We ran r2SCAN on a germanium dopant on an antimony site in cubic ordered Al0.75In0.25Sb [No. 215] (6.25% Ge-doped) and found that its unit-cell edge length a is 6.242 Å, its average distance from the impurity site to the 4 nearest atoms is 2.520 Å and its volume change per atom is -1.412 %.

When TaVWSi6 [I4mm] is calculated with PBEsol, the D(E) averaged from about 0.2 eV below to about 0.2 eV above E_F is 0.268 states/eV per atom.

We ran MACE-MPA-0+D3(BJ) (machine-learned potential) on YTaO4 [P21/c] and found that its formation energy per atom is -3.47 eV per atom. In experiments on YTaO4 (M' monoclinic, P2/c), the formation enthalpy is -2067 kJ/mol (powder, 298 K, oxide melt solution calorimetry with literature oxide enthalpies).

When La4CuPtO8 [Cmmm] is calculated with PBE, the magnetic moment per atom is 0.00 μB/atom.

We ran WC on a (0001) slab of β-Si3N4 (d_slab = 7.3 Å) and found that its E_vac − E_VBM is 5.78 eV.

When a (110) slab of rock-salt PbTe (d_slab = 11.4 Å) is calculated with r2SCAN, the E_vac − E_VBM is 4.64 eV. Experimentally, PbTe (Fm-3m) has an ionisation energy of 5 eV (photoemission threshold).

When a (0001) slab of rhombohedral Y2O3 [No. 167] (d_slab = 10.1 Å) is calculated with LDA (VWN) (remark: doubtful: it includes the strain energy of another functional's geometry), the specific surface energy is 1.64 J/m^2. As measured, Y2O3 (cubic, Ia-3) has a mean surface energy of 1.66 J/m² (surface enthalpy).

When orthorhombic Fe [No. 63] (at a (10-10) biaxial strain of +1.5%) is calculated with MS2 (remark: doubtful), the D(E) averaged from about 0.4 eV below to about 0.4 eV above E_F is 1.350 states/eV per atom.

We ran PBEsol on a (11-20) slab of rhombohedral ordered InP0.5Sb0.5 [No. 160] (d_slab = 4.4 Å) and found that its electron affinity is 3.64 eV.

When an isolated sheet of monoclinic Zr2HfSe5Te [No. 8] (1 monolayer) is calculated with PBE+D3(BJ), the mean NN distance is 2.694 Å, the out-of-plane distance between the outermost atoms is 3.495 Å, the unit-cell edge length a is 3.756 Å and the b lattice parameter is 19.60 Å.

We ran RPBE on a (110) slab of tetragonal Ru2CrZr [No. 123] (d_slab = 8.9 Å) and found that its D(E) averaged from about 0.2 eV below to about 0.2 eV above E_F is 1.257 states/eV per atom, its spin polarization near the Fermi level is 39.03 % and its maximum site-projected spin moment is 2.872 μ_B.

We ran PBE+D3(BJ) on an antimony dopant on a selenium site in trigonal SnZrS3Se [No. 156] (1-in-4 replacement) and found that its calculated HOMO-LUMO energy gap ΔE_HL is 0.000 eV.

When a tantalum dopant on a molybdenum site in rhombohedral Mo3WZrHf [No. 160] (1-in-12 replacement) is calculated with r2SCAN (remark: doubtful: it includes the strain energy of another functional's geometry), the ΔE_sub is 0.03 eV.

When an isolated sheet of monoclinic ordered W0.5Mo0.5O3 [No. 6] (thickness of 2 layers) is calculated with rVV10, the mean NN distance is 1.791 Å, the out-of-plane distance between the outermost atoms is 13.57 Å and the avg. interlayer spacing is 7.153 Å.

When a neutral Ga interstitial in SrGa2Al2 [Imm2] (25-atom cell) is calculated with PBEsol, the displacement d_max of the most displaced host atom is 1.143 Å.

We ran GFN1-xTB (tight binding) on triclinic Al3Ga2InAs4P2 [No. 1] and found that its cell volume per atom is 22.7 Å³/atom.